DFT results

Formula, Space group, Case, Functional, Result, measured
SrPbAsBr, "Pmm2, #25", -, PBE+D3(BJ), lowest optical phonon at the zone centre (negative if imaginary) -30.21 cm⁻¹, -
ordered Sc0.8In0.2N, "C2/m, #12", under biaxial strain of +0.8% in the (001) plane, PBE, longest distance from N to its first shell of neighbours 2.358 Å; strain normal to the (001) plane -0.488 %, -
CdGeO2Br2, "Pmm2, #25", with the lattice vectors of CdGeO2Cl2, PBE+D3(BJ), mean distance to the nearest neighbour 2.168 Å; mean distance from the Br site to its 2 nearest neighbours 2.548 Å, -
Li2AuSn, "F-43m, #216", P = 3 GPa, optB88-vdW, volume 16.9 Å³/atom, Li2AuSn (F-43m) at ambient pressure: volume = 16.68 Å³/atom (diffraction)